Calculated properties

At the LDA level, a neutral Fe vacancy (13-fold site) in Fe6SiGe2 in P31m (27-atom cell) shows a density of states within about 0.4 eV of the Fermi level of 0.698 states/eV per atom, a spin polarisation near the Fermi level of -62.10 %, a net spin moment of the cell of 35.12 μB and a largest spin moment on one atom of 2.580 μB. According to MACE-MPA-0+D3(BJ) (machine-learned potential), Na₂O₂Sr in P3̄m1 has a volume of 15.1 Å³/atom. At the LDA level, a 2D slab of α-germanium monosulfide (N = 2 layers) shows a theoretical smallest direct gap of 1.314 eV. In experiments on bulk GeS (Pnma), the smallest direct gap is 1.6 eV (single crystal, room-temperature absorption). At the HSE12 level, Ir substituting for Si in chalcopyrite ZnSiAs2 in I-42d (1 in 8) (remark: doubtful) shows a theoretical widest gap near the Fermi level of 0.482 eV, a net spin moment of the cell of 1 μB and a largest spin moment on one atom of 0.429 μB. Measurements on undoped ZnSiAs2 (chalcopyrite, I-42d) find a band gap of 1.7 eV (298 K).